DFT results

Task: estimate the PW91 result for PtNi3SiGe3 (Pm, monoclinic) (+3% [100]/[010] shear strain).
Answer: DOS near E_F (about ±0.2 eV) 0.352 states/eV per atom

Q: What does PBE0@PBE give for InAl3O6 (R3, rhombohedral)?
A: The theoretical energy band gap is 6.20 eV.

Q: What does AM05 give for yttrium orthoferrite (R-3c, rhombohedral)?
A: The total magnetic moment per atom is 0.55 μB/atom.

Q: What does DFT (LDA) give for CoNi3Ge2Si2 (Pmm2)?
A: The DOS near E_F (about ±0.4 eV) is 0.376 states/eV per atom.

Task: estimate the DFT-r2SCAN result for tantalum nitride (I4_1md, tetragonal) ((110) plane strained biaxially by -0.5%).
Answer: out-of-plane strain normal to (110) 0.254 %

Q: What does DFT-r2SCAN give for an isolated sheet of GeSb2S2Te2 (remark: doubtful)?
A: The ionization potential (IP) is 6.43 eV.

Task: estimate the DFT-PBE result for Y3Sc2Al2N7 (R3m, rhombohedral) ((0001) plane strained biaxially by -1%).
Answer: cell length a 3.218 Å, unit-cell edge length c 55.40 Å, crystallographic density D_x 5.100 g/cc, average distance from each atom to its closest neighbor 2.253 Å, smallest first-neighbour distance of yttrium 2.358 Å and first-shell Y bond distance (max.) 2.369 Å

Q: What does SevenNet-0 (machine-learned potential) give for EuPbSeTe (R3m, rhombohedral) ((0001) plane strained biaxially by -0.75%)?
A: The volume per atom is 32.6 Å3/atom.

Task: estimate the DFT-r2SCAN result for TaVN (P3m1, trigonal) (remark: doubtful: it includes the strain energy of another functional's geometry).
Answer: formation enthalpy -0.92 eV atom⁻¹

Q: What does DFT-PBEsol give for CoTiAl (I4mm)?
A: The Debye temperature from elastic wave velocities is 515.2 K.

Q: What does SevenNet-l3i5 (machine-learned potential) give for D022 MoAl3?
A: The frequency of the lowest Γ-point optical mode (negative values denote imaginary frequencies) is 169.2 cm⁻¹.

Task: estimate the PBE+D3(BJ) result for HfSSe (Pm, monoclinic).
Answer: cell length a 6.325 Å, lattice constant b 3.659 Å, unit-cell edge length c 11.88 Å, crystallographic density D_x 6.992 g/cc, average distance from each atom to its closest neighbor 2.576 Å and β angle of the conventional unit cell 90.15 deg

Task: estimate the PBEsol+D4 result for 2H-copper gallium oxide (P6_3/mmc, hexagonal).
Answer: static dielectric constant κ 10.4

Task: estimate the GFN1-xTB (tight binding) result for HfTi3C2N2 (Pmm2, orthorhombic).
Answer: incompressibility 220 GPa

Task: estimate the LDA+U result for TaNbO5 (Pmc21).
Answer: electron band mass 0.63 m₀

Task: estimate the CHGNet 0.3.0 (machine-learned potential) result for hexagonal molybdenum phosphide ((0001) plane strained biaxially by -2.25%) (remark: without LO-TO splitting).
Answer: maximum zone-center phonon frequency (no LO-TO splitting) 246 cm⁻¹
When unstrained MoP (P-6m2) is measured, the highest zone-centre phonon is 409 cm⁻¹ (single crystal, Raman at room temperature).

Task: estimate the DFT-PBEsol result for cubic lanthanum titanium trioxide (Pm-3m, cubic) ((001) plane strained biaxially by -1.2%).
Answer: DOS near E_F (about ±0.2 eV) 0.376 states/eV per atom, total energy per atom referenced to zero strain 3.997 meV atom⁻¹ and average in-plane normal stress (+ tensile, − compressive) -4.605 GPa

Q: What does vdW-DF give for SrZrPd2Bi2 (R3m, rhombohedral) (remark: doubtful: it includes the strain energy of another functional's geometry)?
A: The formation enthalpy is -0.62 eV atom⁻¹.

Q: What does PET-MAD-S 1.6 (machine-learned potential) give for Zn2SeTe (P3m1) (-0.5% biaxial strain in the (11-20) plane)?
A: The volume per atom is 25.5 Å3/atom.

Task: estimate the PET-MAD-S 1.6 (machine-learned potential) result for diamond cubic silicon (Fd-3m, cubic).
Answer: Voigt–Reuss–Hill shear modulus 56.01 GPa, Young's modulus (Voigt–Reuss–Hill average) 138.2 GPa, elastic stiffness coefficient c11 141.3 GPa, elastic stiffness coefficient c12 59.34 GPa, elastic stiffness coefficient c44 69.02 GPa and ν_VRH 0.234
Experimentally, it has a shear modulus of 66.6 GPa (isotropic aggregate from single-crystal data), a Young's modulus of 161 GPa (polycrystal, approximate value), a C11 of 165.6 GPa (cubic, single crystal), a C12 of 63.9 GPa (diamond, single crystal, pure), a C44 of 79.6 GPa (diamond, single crystal, pure) and a Poisson's ratio of 0.22 (polycrystal, polysilicon).

Q: What does HSE06@PBE give for GaAl2N3 (P3m1, trigonal)?
A: The theoretical E_g^dir is 4.080 eV.
Experiment gives GaAl2N3 (alloy, P63mc) a band gap of 4.87 eV (film, optical transmittance and reflectance).

Q: What does DFT-r2SCAN give for HfTa3C4 (Pm-3m, cubic) (P = 5 GPa)?
A: The frequency of the lowest Γ-point optical mode (negative values denote imaginary frequencies) is 153.3 cm⁻¹.

Task: estimate the SCAN result for Sn2GePb (P3m1) (-2% uniaxial strain along [0001]).
Answer: DOS near E_F (about ±0.2 eV) 0.166 states/eV per atom, Fermi velocity averaged over the Fermi surface 3.954 10⁵ m/s and uniaxial normal stress (compression negative) -1.485 GPa

Task: estimate the MACE-MPA-0 (machine-learned potential) result for YSc2Al2N5 (R3m, rhombohedral).
Answer: formation enthalpy -1.50 eV atom⁻¹